DFT results

Within HSE06, Lu₆Se₅ (space group C2/m) ((001)-plane biaxial strain: +1.6%) is found to have a computed band gap of 0.00 eV. Within r2SCAN, a sheet of PbI2 (-0.5% biaxial strain in its plane) is found to have an average nearest-neighbor distance of 3.253 angstrom, a vertical distance between the top and bottom atoms of 3.753 angstrom, a minimum first-shell distance around Pb of 3.253 angstrom and a distance from Pb to its farthest first-shell neighbor of 3.253 angstrom. CrCu₂ (space group I4/mmm) (in the CrAu₂ lattice) was studied in HSE06, where its total magnetic moment per atom equals 0.00 Bohr magnetons per atom. Within LDA (VWN), bismuth oxyselenide (space group I4/mmm) (under +1.5% shear between [001] and [100]) is found to have a conduction-band effective mass of 0.16 m_e. Measurements on unstrained Bi2O2Se (I4/mmm) find an electron mass of 0.37 m_e (along c). Within LDA, Mg₂Zn₂S₃Se (space group R3m) is found to have a conduction-band effective mass of 0.18 m_e. HgPbZnCdS4 (space group Cm) was studied in PET-OMAD-S (machine-learned potential), where its V/N equals 24.7 A^3/atom. KLi₂InF₆ (space group R-3) was studied in AM05, where its computed band gap equals 5.63 eV. Within PBEsol, AgGe2Te3 (space group C2/c) (+1% biaxial strain in the (010) plane) is found to have a density of states N(E) averaged over approximately EF ± 0.4 eV of 0.433 states/eV per atom, a total energy per atom referenced to zero strain of 1.419 meV/atom and an avg. in-plane stress (+ = tension) of 0.993 GPa. Ba2Mo2PO5 (space group P4/mmm) was studied in r2SCAN, where its crystallographic density Dx equals 6.546 g cm⁻³, its average nearest-neighbor distance equals 2.241 angstrom, its a-axis lattice constant equals 4.093 angstrom, its c-axis lattice parameter equals 8.746 angstrom and its P-site bond length averaged over the 2 nearest neighbours equals 2.307 angstrom. Within LDA, Y₂ZrCu₆ (space group P6/mmm) (remark: doubtful: it includes the strain energy of another functional's geometry) is found to have a formation energy of -0.16 eV/atom. BNH2 (space group P43212) (at 1.5 GPa) was studied in non-SCC DFTB+LJ (tight binding) (remark: doubtful), where its hole effective mass mh* harmonically averaged over directions equals 7.743 m_e. Within r2SCAN, potassium hexabromostannate (space group I4/m) (remark: doubtful) is found to have a hole effective mass mh* harmonically averaged over directions of 1.560 m_e.